First-principles data

Compound	Symmetry	Case	Functional	Remark	Atomic volume [Å^3/atom]	measured
L12 NbIr3	-	-	LDA	-	14	volume 14.72 Å³/atom (diffraction)
AgAlCl3I	P1, No. 1	-	HSE06	-	35	-
TiCd	P4/nmm, No. 129	-	MACE-MPA-0 (machine-learned potential)	-	19	volume 18.88 Å³/atom (diffraction)
Pt6SnPb	R-3m	2 + 2 superlattice	r²SCAN	-	17	-
Sc6Ru4FeCo	Pmma, No. 51	2 + 2 superlattice	PET-OMat-S (machine-learned potential)	-	16	-
FrZnAs	P-6m2, No. 187	-	r2SCAN-L	-	32	-
TaMoCoRh	Pmmm, No. 47	-	HSE12	-	14	-
CrCoSi	P63/mmc, No. 194	-	LDA	doubtful	11	-